First-principles data

1. CoAl in Cm: PBEsol formation energy per atom -0.35 eV per atom [expt.: CoAl (CsCl type, Pm-3m): formation enthalpy = -26.4 kcal/mol]
2. S1 Se1 Sn1, two-dimensional (2D) nanosheet: rSCAN (remark: doubtful) ionization energy 6.76 eV
3. MgTiO3 in R3m: PBE hole eff. mass (directional harmonic avg.) 1.524 m_e
4. Ba1 O6 Pb1 Zr2 in #25: MACE-MPA-0+D3(BJ) (machine-learned potential) B_0 146 GPa
5. ZrAs in Fm-3m: SevenNet-0 (machine-learned potential) average volume per atom 20.6 Å^3/atom [expt.: ZrAs (P63/mmc): volume = 20.16 Å³/atom (diffraction)]
6. ordered GaSb0.5As0.5 in #156: PBE+D3(BJ) (remark: without LO-TO splitting) ω_max(Γ) 255 cm^-1
7. Mn1 Si2 in #140: PET-OMat-S (machine-learned potential) formation energy per atom -0.22 eV per atom
8. CsCl-type LaZn in #221, ε_biax = -1% in the (111) plane: PET-OMAD-S (machine-learned potential) energy relative to the unstrained structure 1.577 meV/atom, avg. in-plane stress (+ = tension) -1.026 GPa
9. W1 Zr1 in #65, with the lattice vectors of ZrTa: MACE-MPA-0 (machine-learned potential) (remark: doubtful: it relaxed to a cell whose proportions differ from the given one's by over 8%) B_0 137 GPa
10. MgCdSn2O6 in R3, +1.5% biaxial strain in the (10-10) plane, other dimensions held: HSE06@PBE calculated min. direct gap 3.252 eV
11. Co1 Cu1 Ni1 in #107, ε_biax = +2% in the (100) plane: revPBE net magnetization 0.74 μB per atom
12. zinc-blende ZnS in F-43m: GW (G0W0@PBE) calculated min. direct gap 3.343 eV [expt.: band gap = 3.8 eV (zincblende, direct)]
13. Se1 Te1 V1 in #187, with the lattice vectors of MoSeTe: PBE near-Fermi-level density of states (DOS, window half-width ≈ 0.2 eV) 0.523 states/eV per atom, spin polarisation of the electronic states near the Fermi level -28.62 %, max. atomic spin moment m_s 0.888 μB
14. Ga1 Ni2 P1 Ti2 in #160: LDA average volume per atom 13.6 Å^3/atom
15. glaserite K3NaS2O8: PBE (remark: doubtful) hole eff. mass (directional harmonic avg.) 5.260 m_e
16. N1 Ti1 in #194: PET-MAD-S 1.6 (machine-learned potential) frequency of the lowest Γ-point optical mode (negative values denote imaginary frequencies) 239.2 cm^-1
17. Hf2 K1 La1 O6 in #38: PBEsol electron effective mass m* 0.62 m_e
18. tetragonal LaOF in P4/nmm, -3.6% uniaxial strain along [110]: PBEsol energy relative to the unstrained structure 12.35 meV/atom, uniaxial stress σ (positive in tension) -6.753 GPa
19. Zr5CN4 in C2/m, +3% biaxial strain in the (001) plane: PBEsol average volume per atom 12.5 Å^3/atom
20. ordered Ge0.25Si0.75O2 in #65: PBE (remark: doubtful: it includes the strain energy of another functional's geometry) relative energy E_rel (reference: Immm ordering) -2.925 meV/atom
21. ordered Hf0.5Ti0.5O2 in #115, at 9 gigapascals: LDA electron effective mass m* 0.91 m_e
22. Cd1 O7 Pb1 Si2 in #5: GW (G0W0@PBEsol) calculated min. direct gap 2.527 eV
23. Co6BP in C2: PBE average volume per atom 10.0 Å^3/atom
24. LaLuAl2O6 in Pmma, Pmma order with 33% unlike pairs: HSE06@PBE calculated bandgap energy 6.15 eV